Computed values

As measured, unstrained CsO (Immm) has a volume of 26.11 Å³/atom (diffraction). orthorhombic CsO [Immm] (uniaxial [001] strain of +1%) was studied in DFT (PBE), where its V/N equals 29 Å3/atom.
In experiments on MgO (Fm-3m), the band gap is 7.6 eV. Within HSE06 hybrid DFT, h-MgO is found to have a theoretical energy gap of 4.8 eV.
Within DFT (PBEsol), orthorhombic Cu₇Ag₂NiPt₂ [Pmmm] (remark: doubtful) is found to have a N(E) within ~0.4 eV of E_F of 0.471 states/eV per atom.
WNbS4 [P-6m2] (on the lattice of WReS4) was studied in rev-vdW-DF2, where its mean nearest-neighbour distance equals 2.431 Å and its average distance from the Nb site to its 6 nearest neighbors equals 2.446 Å.